Crystal  Symmetry  Case  Theory  Remark  Result  observed
zirconium nitride fluoride  P2_1/c  -  r²SCAN+rVV10  -  bulk modulus B 169 GPa  -
Ge2Sb2Se5  P-3m1  -  rev-vdW-DF2  -  mass density 5.76 g/cm^3; energy above the lowest-energy combination of other phases 3 meV atom⁻¹  -
PbFCl-type lanthanum fluoride selenide  P4/nmm  -  DFT (r2SCAN)  -  modulus of elasticity in shear 41 GPa; modulus of elasticity 107 GPa  -
BaSr2MgSi2O8  P-3m1  -  DFT (r2SCAN)  -  formation energy per atom -3.3 eV per atom  -
rhombohedral BFO  R3c  -  DFT (r2SCAN)  -  maximum longitudinal piezoelectric stress coefficient 5.09 C/m²; maximum longitudinal piezoelectric coefficient d33 148.8 pC/N; highest piezoelectric charge constant in shear 292.0 pC/N; piezoelectric d coefficient for hydrostatic loading 28.5 pC/N; minimum principal strain per unit electric field along the polar axis 5.7 pC/N; maximum e31,f 7.64 C/m²  -
Rb2TaF7(101) slab  Pmmn  -  DFT (r2SCAN)  -  ionization potential (IP) 7.9 eV  -
MnCo2Ga4  R-3m  -  r²SCAN, for the best-conducting or the mean polarisation  above a zero of ε1 at 1.47 eV that is too damped to count  lowest plasmon excitation energy (polarization-averaged or polarized along the best-conducting direction) 16.03 eV  -
NdPdBr  P-3m1  -  r²SCAN+rVV10  4f moments left out  total magnetic moment per atom 0.0 Bohr magnetons per atom  -
Ta4Ni3  P6/mmm  -  DFT (r2SCAN)  -  modulus of elasticity in shear 128 GPa; modulus of elasticity 324 GPa  -
Cs2Na2B10O17  C2/c  (111) surface  DFT (r2SCAN)  -  surface energy σ 0.5 J/m2  -
ZrMoAl6  P4/mmm  -  DFT (r2SCAN)  -  mean atomic volume 16 A^3/atom  -
scheelite holmium orthovanadate  -  -  DFT (r2SCAN)  -  electronic dielectric constant 4.66; lowest optical phonon frequency at Γ 117 cm^-1; highest Γ-point phonon frequency including LO–TO splitting 920 cm^-1; mean polar phonon frequency 202 cm^-1  -
La4Sn2O  I4/mmm  -  DFT (r2SCAN)  -  formation energy per atom -1.5 eV per atom  -
Mg3Ni2Zn  Fd-3m  -  r²SCAN+DMFT at 600 K with a fixed double counting  -  sensitivity of the electrical resistivity to a factor-of-ten decrease in the assumed scattering rate 85 %  -
Ti2CuSb3  P-4m2  -  r²SCAN+rVV10  the magnetic order is undecided  total magnetic moment per atom 0.1 Bohr magnetons per atom  -
ordered Sc0.5In0.5N  Pna2_1  -  a photodiode's simulation (drift-diffusion, with HSE06's gap and AMSET on r²SCAN's bands)  -  photodiode 3 dB bandwidth 7.50 GHz; bandwidth-efficiency product (BEP) 7.50 GHz; saturation photocurrent density 596.2 A/cm²; QE (λ = 248 nm) 100 %  -
Nd4GeTe3  I4/mmm  -  DFT (r2SCAN)  -  hyperbolic bandwidth 0.00 eV; CIELAB chroma C*ab 3; perceptual lightness L* 61; CIELAB red–green component -2; CIELAB yellow-blue coordinate b* -1; lowest plasma energy Ep over electric-field directions 2.95 eV  -
SrV2O5  Pmmn  -  Meep, on r²SCAN with the gap of HSE06  -  extinction ratio of the wire grid at 193 nm 4.5 dB; WGP transmittance at 193 nm 70 %  -
perovskite LuGaO3  -  temperature: 300  Boltzmann equation in r²SCAN  -  κl,avg at T = 300 K (r²SCAN) 6.29 W m-1 K-1; smallest principal value of the lattice thermal conductivity tensor at 300 K from the Boltzmann transport equation with r²SCAN 6.01 W m-1 K-1; anisotropy factor κ_lat(max)/κ_lat(min) at T = 300 K from the BTE with the r2SCAN meta-GGA 1.10; r2SCAN Boltzmann-equation mean phonon linewidth relative to frequency at 300 K 2.33 %; relative coherence contribution to the lattice thermal conductivity at 300 K (BTE, r2SCAN) 8.21 %  -
Sr2CuO2Cl  R-3m  -  HSEsol  -  mean atomic volume 21 A^3/atom  Sr2CuO2Cl (P3121): volume = 21.34 Å³/atom (diffraction)
Sc4ZrN5  I4/m  -  DFT (r2SCAN)  -  modulus of elasticity in shear 174 GPa; modulus of elasticity 414 GPa  -
In3AsP2  Cc  -  TASK  -  calculated min. direct gap minus Eg (TASK mGGA) 0.00 eV  -
Zn2TiO4  P4322  -  r²SCANh  -  total magnetic moment per atom 0.0 Bohr magnetons per atom  -
Cs2Cu2ZrSe4  C222  -  HSE06, with r²SCAN's spin-orbit correction  -  calculated energy gap of the photodiode's absorbing layer 2.60 eV  -